Simulation summary

| crystal | symmetry | case | experimental value | functional | cell volume per atom [Å³ per atom] |
|---|---|---|---|---|---|
| ordered Mg0.5Zn0.5O | P4/mmm | uniaxially strained by +3% along [110] | - | rigid-ion Morse (force field) | 9.4 |
| CuZrWO6 | P42nm | biaxially strained by +1% in the (110) plane | - | GGA-PBEsol | 11.6 |
| Rh2O3(II)-type In2O3 | - | - | In2O3 (R-3c): volume 12.61 Å³/atom (diffraction) | GGA-PBE | 12.9 |
| RuNi7Si4 | P-3m1 | - | - | revPBE | 11.6 |
| W3SnS5Se3 | P3m1 | uniaxially strained by -4.5% along [11-20] | - | PBE+D3(BJ) | 18.9 |
| NbCrCN | P3m1 | biaxially strained by +2% in the (11-20) plane | - | GGA-PBE | 10.0 |
| In5GaP6 | P31m | - | - | GGA-PBEsol | 24.4 |
| ordered TiGa0.5Al0.5 | P4/mmm | uniaxially strained by +1.5% along [110] | - | GGA-PBE | 16.1 |
| TiO2 | Fd-3m | biaxially strained by +2.25% in the (001) plane | unstrained TiO2 (P42/mnm): volume 10.41 Å³/atom (diffraction) | DFT-LDA | 23.9 |
| Ni3ZnO4 | Pm-3n | - | - | r²SCAN | 9.2 |
| PtFe2 | C2/m | - | - | MACE-MPA-0 (machine-learned potential) | 13.5 |
| W2MoSi6 | C222 | - | - | DFT-LDA | 13.2 |
| LiCaMg2 | P4/mmm | biaxially strained by +3.6% in the (001) plane | - | GGA-PBE | 26.9 |
| NbW2Mo3 | C2/m | biaxially strained by +0.8% in the (010) plane | - | GGA-PBEsol | 15.9 |
| Sr2RuSnO6 | C2/m | uniaxially strained by +2% along [001] | - | GGA-PBE | 13.3 |
| ordered Hf0.5Zr0.5N | P-6m2 | biaxially strained by +2.25% in the (10-10) plane | - | GGA-PBEsol | 11.9 |
| NbW3Se8 | Pmm2 | biaxially strained by -2% in the (010) plane | - | PBE+D3(BJ) | 19.5 |
| TiCl4 | P2/c | - | TiCl4 (P21/c): volume 29.62 Å³/atom (150 K, diffraction) | MACE-MPA-0+D3(BJ) (machine-learned potential) | 26.1 |
| ordered Cd0.75Zn0.25S | Pm | biaxially strained by +1% in the (001) plane | - | GGA-PBEsol | 23.6 |
| SnZn5S6 | P3m1 | - | - | GGA-PBE | 21.9 |
| Ti3TaNi2Al6 | P2/m | - | - | GGA-PBE | 15.0 |
| GaBP2 | R3m | biaxially strained by +1.6% in the (0001) plane | - | GGA-PBE | 16.5 |
| tetragonal Mo2N | - | biaxially strained by -1% in the (001) plane | unstrained Mo2N (I41/amd): volume 11.76 Å³/atom (diffraction) | MACE-MPA-0 (machine-learned potential) | 12.2 |
| TiNiCu | I4mm | +1% uniaxial strain along [110] | - | PET-OMat-S (machine-learned potential) | 13.0 |